r²SCAN shifted to the HSE06 gap gives K2NiF4-type Rb2MgF4 in I4/mmm a n∞ of 1.44, a high-frequency dielectric constant of 2.07, a RI at 589 nm of 1.44, a Δn (long-wavelength limit) of 0.001, a birefringence at 589 nm of 0.001 and a V-number of 110.
r2SCAN meta-GGA predicts that AlEu in Pmmn, No. 59 has a density of states at the Fermi level of 0.72 per eV per atom.
r2SCAN meta-GGA gives B2Ru3Th in P6/mmm, No. 191 a principal component of the electric field gradient at the thorium site of 91.8 ×10²¹ V/m², an EFG asymmetry parameter η at the Th site of 0.00, a Th quadrupolar coupling constant CQ (absolute value) of 6901 MHz, a highest NQR transition frequency for Th of 2070 MHz, a principal component of the electric field gradient at the ruthenium site of -7.36 ×10²¹ V/m² and an EFG asymmetry parameter η at the Ru site of 0.22.
r2SCAN meta-GGA predicts that Cl3H6O6Rb3Te in R-3c, No. 167 has a computed band gap Eg of 4.3 eV.
r2SCAN meta-GGA predicts that TiTaMn4 in F-43m has an absorption cross section per unit volume of a small sphere in water from 400 to 700 nm of 10 μm²/μm³ and an absorption cross section per unit volume of a small sphere in water from 700 to 1350 nm of 3.6 μm²/μm³.
r2SCAN meta-GGA gives Ag3SiY2 in Fmmm, No. 69 a reflectivity for light of wavelength 450 nm of 37 %, a reflectivity for light of wavelength 550 nm of 54 %, a reflectivity for light of wavelength 633 nm of 60 % and a reflectivity for light of wavelength 650 nm of 62 %.
r2SCAN meta-GGA predicts that BaInMg2Si in I4mm, No. 107 has an average Bader volume per Ba atom of 28.8 Å³, an average Bader volume per Mg atom of 8.8 Å³, an average Bader volume per In atom of 45.3 Å³ and an average Bader volume per Si atom of 42.2 Å³.
r2SCAN meta-GGA predicts that CuLaO3 in Pbcm, No. 57 has a VB1–VB2 splitting of 0.00 eV.
r2SCAN meta-GGA predicts that AlMgNi2Y8 in Imm2, No. 44 has an elastic modulus c44 of 26.7 GPa, an elastic modulus c55 of 25.2 GPa and an elastic modulus c66 of 21.5 GPa.
r²SCAN shifted to the HSE06 gap gives ScAsO3 in C2/c a n∞ of 1.98, a high-frequency dielectric constant of 3.93, a RI at 589 nm of 2.03, a Δn (long-wavelength limit) of 0.111, a birefringence at 589 nm of 0.118 and a V-number of 31.
r2SCAN meta-GGA gives Ga2Mg5Rh4 in P-1, No. 2 an elastic modulus c24 of 4.4 GPa, an elastic modulus c25 of -0.4 GPa, an elastic modulus c26 of -14.3 GPa, an elastic modulus c34 of -6.0 GPa, an elastic modulus c35 of -1.0 GPa and an elastic modulus c36 of 15.4 GPa.
r2SCAN meta-GGA gives VMn2NiP2 in Pmc21 a density of states at the Fermi level of 0.14 per eV per atom.
r2SCAN meta-GGA gives Bi2InO6Rh in P2_1/c, No. 14 a ΔHf of -1.3 eV/atom.
r²SCAN+U gives CaZn3V4O12 in P-1 a hole effective mass at 22° from the normal to the ac plane of 3.6 mₑ, a m*h (18° off [101]) of 6.0 mₑ and a mh* (27° from c) of 6.8 mₑ.
r2SCAN meta-GGA predicts that RhSc2Y in Pnma, No. 62 has a ⟨μ_spin(Sc)⟩ including induced moments of 0.28 μ_B.
r2SCAN meta-GGA gives CrMn6Co5 in Cmmm a Cr 3d contribution to N(EF) in states per eV per Cr atom of 0.13, a Mn 3d contribution to N(EF) in states per eV per Mn atom of 0.49 and a Co 3d contribution to N(EF) in states per eV per Co atom of 0.64.
r2SCAN meta-GGA gives GaHfMo in Imma, No. 74 a resistivity × MFP, worst axis of 13.8 ×10⁻¹⁶ Ω m².
r2SCAN meta-GGA predicts that Fe4Ti5V in P4/mmm, No. 123 has an average Bader charge of Ti of 1.21 e, an average Bader charge of V of -0.54 e and an average Bader charge of Fe of -1.37 e.
r2SCAN meta-GGA predicts that La4Pd4Sr in I4/m, No. 87 has a density of states at the Fermi level of 0.62 per eV per atom.
HSE06 hybrid DFT gives F4Mn in Pnma, No. 62 a computed band gap Eg of 3.5 eV.
r²SCAN+U gives H2Na2Ni3O10P2 in C2/m, No. 12 a bulk elastic modulus of 96 GPa.
r²SCAN+rVV10 gives BaGeS2 in Pmc2_1, No. 26 an average Bader charge of Ba of 1.45 e, an average Bader charge of Ge of 0.74 e and an average Bader charge of S of -1.09 e.
r2SCAN meta-GGA gives CaMnOS in Cmc2_1, No. 36 an effective mass of electrons along the crystallographic a axis of 0.70 mₑ, an electron effective mass along the c axis of 2.2 mₑ and an electron m* (∥ b) of 4.4 mₑ.
In the lab, C16H14O10 (P-1) shows a volume of 9.72 Å³/atom (296 K, diffraction). r²SCAN+rVV10 gives C16H14O10 in P-1 a volume of 9 Å3/atom.